ZrSnSe<sub>4</sub> in Imm2, no. 44 by HSE06 → calculated minimum direct band gap 1.49 eV
Mg<sub>2</sub>AsN<sub>3</sub> in Cmc2<sub>1</sub>, no. 36 by HSE06 → calculated minimum direct band gap 4.29 eV, calculated E<sub>g</sub> (with SOC) 4.16 eV, mass density 3.85 g/cm^3, energy relative to the most stable decomposition products -87 meV per atom
MgZn2O3 in Cmc21 by HSE06 → calculated minimum direct band gap 3.43 eV [expt.: MgZn2O3 (alloy, P63mc): band gap 3.99 eV (film, optical transmission)]
PrZnSbO in P4/nmm, no. 129 by HSE06 (remark: 4f levels left out) → calculated minimum direct band gap 0.78 eV
Rb<sub>2</sub>PdF<sub>5</sub> in P4/mmm, no. 123 by r²SCAN → calculated minimum direct band gap 1.19 eV
CsAsCl<sub>4</sub> in P2<sub>1</sub>/c, no. 14 by HSE06 → calculated minimum direct band gap 4.51 eV
Na<sub>2</sub>Cu<sub>2</sub>HfS<sub>4</sub> in C2/m, no. 12 by HSE06 → calculated minimum direct band gap 0.92 eV, calculated E<sub>g</sub> (with SOC) 0.92 eV
Gd<sub>3</sub>ScO<sub>6</sub> in Cmc2<sub>1</sub>, no. 36 by HSE06 → calculated minimum direct band gap 5.22 eV, calculated E<sub>g</sub> (with SOC) 5.20 eV
ErTaO4 in C2/c by HSE06 (remark: 4f levels left out) → calculated minimum direct band gap 5.91 eV, calculated E<sub>g</sub> (with SOC) 5.72 eV
delafossite copper gallium oxide by HSE06 → calculated minimum direct band gap 3.80 eV, mass density 6.25 g/cm^3, energy relative to the most stable decomposition products -20 meV per atom [expt.: density 6.034 g/cm³ (X-ray); CuGaO2 (Pna21): band gap 1.47 eV (powder, diffuse reflectance absorption edge)]
Cs<sub>2</sub>IrOCl<sub>5</sub> in Cmcm, no. 63 by HSE06 → calculated minimum direct band gap 2.87 eV
Mg<sub>3</sub>Hg<sub>2</sub>Se<sub>5</sub> in C2, no. 5 by r²SCAN → calculated minimum direct band gap 1.52 eV
FeIrO4 in Cmmm by HSE06 → calculated minimum direct band gap 1.33 eV
Mg2ScCr3S8 in R-3m by HSE06 → calculated minimum direct band gap 2.90 eV
CuMg<sub>2</sub>GaS<sub>4</sub> in I-42m, no. 121 by HSE06 → calculated minimum direct band gap 2.98 eV, calculated E<sub>g</sub> (with SOC) 2.97 eV, mass density 3.09 g/cm^3, energy relative to the most stable decomposition products 25 meV per atom
BaMo<sub>3</sub>O<sub>10</sub> (barium trimolybdate) in P2<sub>1</sub>/c, no. 14 by r2SCAN+U → calculated minimum direct band gap 2.87 eV